Simulation summary

V2OSe2 (I4/mmm, tetragonal) / r2SCAN / formation energy -1.49 eV per atom
LiCrSe2 (P-3m1, trigonal) / r2SCAN+rVV10 / calculated band gap 1.04 eV
InSe (P2_1/c, monoclinic) / vdW-DF3-opt2 / ρ_calc 6.08 g/cm³ / E_hull (compound itself excluded from the hull) 71 meV per atom; vs lab value: InSe (phase not stated): density = 5.55 g/cm³
IrTe6Br3 (R-3c) / r2SCAN+D4 / total magnetic moment per atom 0.00 Bohr magnetons per atom
K2LiAlF6 (P6_3mc, hexagonal) / PBE / volume 13.2 A^3/atom; vs lab value: K2LiAlF6 (Fm-3m): volume = 12.06 Å³/atom (diffraction)
Y4MnFe3O12 (P2_1/c, monoclinic) / HSE06 / volume 11.2 A^3/atom
Zr10Sb7 (P-31m, trigonal) / r2SCAN / volume 22.4 A^3/atom
K2Na2Au3 (P6/mmm, hexagonal) / PBE / total magnetic moment per atom 0.00 Bohr magnetons per atom
LiMnFe4O8 (C2/m, monoclinic) / PBE+U / site magnetic moment (max.) 3.85 μ_B / magnetization 0.31 T / energy advantage of parallel spin alignment over the best alternative arrangement -265 meV per magnetic atom
SiAs2S5 (C2, monoclinic) / r2SCAN / total magnetic moment per atom 0.00 Bohr magnetons per atom
LiB6 (Pm-3m, cubic) / PBE / ρ_calc 1.68 g/cm³ / E_hull (compound itself excluded from the hull) 160 meV per atom / cohesion energy 5.57 eV per atom / DOS(E_F) 0.16 per eV per atom
TaNiB2 (Pnma, orthorhombic) / PBE / volume 9.6 A^3/atom; vs lab value: volume = 9.58 Å³/atom (diffraction)
Cs2NiFeO4 (Cm) / r2SCAN+rVV10 / total magnetic moment per atom 0.25 Bohr magnetons per atom
BaHgSn (P6_3/mmc, hexagonal) / PBE / formation energy -0.60 eV per atom
Cs2La2CoS5 (R3m, rhombohedral) / r2SCAN+rVV10 / ρ_calc 4.34 g/cm³ / E_hull (compound itself excluded from the hull) 80 meV per atom / cohesion energy 4.81 eV per atom
Sr2YS3 (Immm) / r2SCAN+rVV10 / ρ_calc 4.06 g/cm³ / E_hull (compound itself excluded from the hull) 49 meV per atom / cohesion energy 5.29 eV per atom / DOS(E_F) 0.29 per eV per atom